Computed values

## GaAl4AsSb4 in R3m
AM05 results
theoretical band gap: 0.00 eV

## K2PtSe2 in Cmc2_1
SevenNet-0 (machine-learned potential) results
formation energy: -0.91 eV/atom

## LaAu2InO4 in P-3m1
rev-vdW-DF2 results
remark: doubtful: the gap is so narrow that the bands may be inverted
mean electron effective mass: 0.38 m_e

## SnHf2SiO8 in Cmmm
PBEsol results
static dielectric constant: 20.2

## Hg2STe in I-42d
PBEsol results
volume: 29.7 Å³/atom

## ordered GaP0.8Sb0.2 in I-4m2
r2SCAN results
density: 4.527 g/cm³
mean distance to the nearest neighbour: 2.401 Å
lattice constant a: 3.950 Å
lattice constant c: 27.94 Å
mean distance from the Ga site to its 4 nearest neighbours: 2.421 Å

## Na3Bi2SbTe6 in C2/m
AM05 results
remark: doubtful: it includes the strain energy of another functional's geometry
formation energy: -0.49 eV/atom

## diantimony trioxide in P2_1/c, -1.2% biaxial strain in the (010) plane
PET-OMat-S+D3(BJ) (machine-learned potential) results
lowest optical phonon at the zone centre (negative if imaginary): 26.16 cm⁻¹

## NaCaLuH6 in P-6, -1% biaxial strain in the (0001) plane
r2SCAN results
energy relative to the unstrained cell: 0.806 meV/atom
mean in-plane stress, positive in tension: -1.220 GPa

## Mg4HgSSe4 in R3m
HSE06 results
remark: without LO-TO splitting
highest zone-center phonon frequency: 368 cm-1

## Sn3SSe5 in R3, +3.6% shear strain between [1-100] and [11-20]
MACE-MPA-0+D3(BJ) (machine-learned potential) results
remark: without LO-TO splitting
highest zone-center phonon frequency: 272 cm-1

## Nb6C2ON3 in Cm
r2SCAN results
volume: 11.7 Å³/atom

## TaCo2Al in Fm-3m, -2.25% uniaxial strain along [110], other dimensions held
mBEEF results
theoretical band gap: 0.00 eV

## Cd3SnSe4 in I-42m, -1% uniaxial strain along [100]
HSE06 results
lowest optical phonon at the zone centre (negative if imaginary): 37.19 cm⁻¹

## YScIn2N4 in P4/mmm, +3.6% biaxial strain in the (001) plane
optB86b-vdW results
remark: without LO-TO splitting
highest zone-center phonon frequency: 537 cm-1

## LaAu2ZnAl in I-4m2
PBEsol results
bulk modulus: 101 GPa

## BaAgZn2Ga in Imm2, at 4 GPa
PET-OMAD-S (machine-learned potential) results
remark: without LO-TO splitting
highest zone-center phonon frequency: 197 cm-1

## ordered Hg0.75Zn0.25Te in R3m
PBEsol+D3(BJ) results
formation energy: -0.03 eV/atom

## A15 V3Pt in Pm-3n, +1.6% biaxial strain in the (001) plane
r2SCAN results
volume: 14.0 Å³/atom
lab value: unstrained V3Pt (Pm-3n): volume = 13.95 Å³/atom (diffraction)

## FrCdCl3 in Pm-3m, +0.75% shear strain between [110] and [001]
DD-RSH-CAM results
theoretical smallest direct gap: 5.142 eV

## MgSnSSe in C2/m
r²SCAN+rVV10+SOC results
theoretical band gap: 1.18 eV

## CsRbAu2Cl2F4 in Cm
PET-MAD-S 1.6 (machine-learned potential) results
volume: 25.4 Å³/atom

## Y2SiS in C2/m
WC results
density of states within about 0.4 eV of the Fermi level: 0.258 states/eV per atom

## AgHS in Aem2
PET-OMat-S+D3(BJ) (machine-learned potential) results
remark: doubtful: it relaxed to a cell whose proportions differ from the given one's by over 8%; without LO-TO splitting
highest zone-center phonon frequency: 2377 cm-1

## orthorhombic silicon disulfide in Ibam
HSE06+D3(BJ) results
theoretical smallest direct gap: 4.265 eV

## MoCuPt in I4mm
vdW-DF-cx results
remark: doubtful: it includes the strain energy of another functional's geometry
formation energy: -0.08 eV/atom

## TaCoCuAl in Pmm2
PET-OMat-S (machine-learned potential) results
remark: without LO-TO splitting
highest zone-center phonon frequency: 340 cm-1

## NbRh2Al3 in P4/mmm
HSE06 results
bulk modulus: 191 GPa

## MgCdO2 in R3m
PBEsol results
transverse speed of sound in a polycrystal: 2.374 km/s
elastic Debye temperature: 331.8 K

## CaCd7O8 in P3m1
vdW-DF2 results
formation energy: -1.59 eV/atom

## SbP3 in R3
r²SCAN+D4 results
highest zone-centre vibration of the computed cell: 409.6 cm⁻¹

## Sc2SbBi in P6_3/mmc, +1% biaxial strain in the (0001) plane
r2SCAN results
volume: 26.8 Å³/atom